Computed values

- RbScGeBr₆ in P312, trigonal: PBEsol C33 11.79 GPa, C44 5.51 GPa, Poisson's ratio (Voigt–Reuss–Hill average) 0.335, isotropic aggregate V_P 2.372 km/s, aggregate shear-wave velocity V_S 1.182 km/s, Debye temperature (elastic) 120.0 K
- CdS (cadmium monosulfide) in R3m, rhombohedral, (112̄0)-oriented surface, 8.2-Å-thick slab: N12-SX theoretical band gap E_g 2.89 eV [expt.: bulk CdS (P63mc): band gap 2.41 eV]
- ZrRuRhGa(1 1 0) surface in F4̄3m, cubic, 8.8-Å-thick slab: HSE06 (remark: doubtful: it includes the strain energy of another functional's geometry) surface energy σ 2.29 J/m²
- MgGaNO(1 0 0) surface in Pca2₁, orthorhombic, 11.2-Å-thick slab: r²SCAN+SOC theoretical band gap E_g 2.10 eV
- KGeH3 in P21/m: PBEsol average electron effective mass 0.81 m_e
- Ta₄Nb₃VC₈ in P2/m, monoclinic, neutral antisite vanadium on the Nb sublattice (site 1 of 2), supercell size: 32 atoms: PBEsol DOS near E_F (about ±0.4 eV) 0.385 states/eV per atom
- NdNi2Ge2 in I4/mmm: HSE06 theoretical band gap E_g 0.00 eV
- magnesium metasilicate post-perovskite, Zr incorporated on the Mg sublattice, 1 of 12 replaced: HSE06 unit-cell edge length a 2.685 Å, b 9.235 Å, cell length c 6.668 Å, mean dopant-site bond length (CN = 8) 2.278 Å, volumetric strain based on volume per atom 2.228 %
- Y₂BiO₂ in I4/mmm, tetragonal: HSEsol DOS near E_F (about ±0.4 eV) 0.105 states/eV per atom
- AgNi₅Se₈ in I4̄m2, tetragonal, neutral antisite Ag on the Ni sublattice (6-fold site), pure-element reservoirs, 28-atom supercell: LDA (remark: doubtful: it includes the strain energy of another functional's geometry) formation enthalpy 0.99 eV
- LuPt2Si2 in P4/nmm, neutral Lu interstitial, 30-atom cell: PBEsol DOS near E_F (about ±0.4 eV) 0.348 states/eV per atom
- KBaSb in F-43m: LAK (remark: doubtful) hole eff. mass (directional harmonic avg.) 1.182 m_e
- MgScZr2C in P4/mmm: r2SCAN unit-cell edge length a 4.607 Å, cell length c 4.574 Å
- D024 TiPt₃: r2SCAN DOS near E_F (about ±0.4 eV) 0.502 states/eV per atom
- Te₆AsP₇ in Pm, monoclinic: HSE06+D3(BJ) DOS near E_F (about ±0.4 eV) 0.164 states/eV per atom
- Zr8C4O3 in C2/m, neutral C vacancy (site 1 of 3), 30-atom cell, from the pure elements: PET-MAD-S 1.6 (machine-learned potential) formation enthalpy 2.59 eV
- Ag₃Cu(112̄0) surface in P6̄m2, hexagonal, 4.2-Å-thick slab: r2SCAN (remark: doubtful) workfunction 4.28 eV
- Cs2TcBr4I2 in I4/mmm, (101) surface, 12.4 Å film: HSE06 DOS near E_F (about ±0.2 eV) 0.541 states/eV per atom
- Y3ScAg2 in P4/mmm, (110) surface, 7.5 Å film: PBEsol DOS near E_F (about ±0.2 eV) 1.300 states/eV per atom
- Yb₄Rh₇Sb₆ in Im3̄m, cubic: r²SCAN+rVV10 DOS near E_F (about ±0.4 eV) 3.615 states/eV per atom
- ordered In₀.₅Ga₀.₅As in I4̄2m, tetragonal, neutral As vacancy (next to 1 Ga and 3 In), supercell size: 32 atoms: r2SCAN average outward displacement of the defect's nearest neighbors -0.191 Å, maximum host-atom displacement 0.709 Å
- HfZrS₃Se in C2/m, monoclinic, two-dimensional structure, 5 monolayers: MGGAC theoretical minimum direct band gap 1.421 eV
- Ti₂VSe₆ in C2/m, monoclinic, two-dimensional structure, 2 monolayers: r²SCAN+D3(BJ) theoretical band gap E_g 0.00 eV
- PbTi2O5 in Pmmn: SevenNet-l3i5 (machine-learned potential) atomic volume 14.7 Å^3/atom
- MgPdF₄, (010) surface slab, approximately 13 Å in thickness, {110}-oriented in the parent tetragonal frame, hydrogen in place of the outermost fluorine: PBEsol+DMFT largest paramagnetic-state d-shell local moment at long times 1.902 μB, largest instantaneous d-shell moment m_inst 1.929 μB
- BiGaO₃(1 0 0) surface in Pnma, orthorhombic, 8.4-Å-thick slab: r²SCAN+D3(BJ) E_vac − E_VBM 5.79 eV
- Ag7In6 in R-3m, neutral Ag vacancy (6-fold site), 26-atom cell, Ag-rich: PBEsol formation enthalpy 0.65 eV
- MgZn2O3 in P-3m1: PBEsol theoretical band gap E_g 1.88 eV [expt.: MgZn2O3 (alloy, P63mc): band gap 3.99 eV (film, optical transmission)]
- Cr₄Fe₅ in I4/mmm, tetragonal, vanadium incorporated on the Cr sublattice, 1 of 12 replaced: PBEsol DOS near E_F (about ±0.4 eV) 1.005 states/eV per atom, spin polarization ratio near the Fermi energy 13.34 %, largest on-site spin moment 2.090 μB
- BaSrLaFeO₆ in F4̄3m, cubic: PBEsol (remark: not the ground state; doubtful) hole eff. mass (directional harmonic avg.) 1.708 m_e
- Zr₆AuSn₂ in P31m, trigonal, neutral Zr vacancy (13-fold site), supercell size: 27 atoms: PBEsol DOS near E_F (about ±0.4 eV) 1.066 states/eV per atom
- Ir₂Ga in P2/m, monoclinic, Co incorporated on the Ir sublattice (next to 6 Ga and 7 Ir), 1 of 16 replaced: MACE-MPA-0 (machine-learned potential) substitutional energy 0.27 eV